DFT results

A15 Mo3Al, +2% uniaxial strain along [111]
functional: EAM (force field)
mean atomic volume: 16.6 A^3/atom

6R-TaS2 in R3m, -3% biaxial strain in the (0001) plane
functional: rev-vdW-DF2
mean atomic volume: 18.1 A^3/atom
lab value: unstrained TaS2 (Fmm2): volume 35.06 Å³/atom (diffraction)

InAl4N2Sb3 in R3m
functional: GGA-PBEsol
mean atomic volume: 21.8 A^3/atom

ScNiO3 in #62, no spin
functional: GGA-PBEsol
mean atomic volume: 9.3 A^3/atom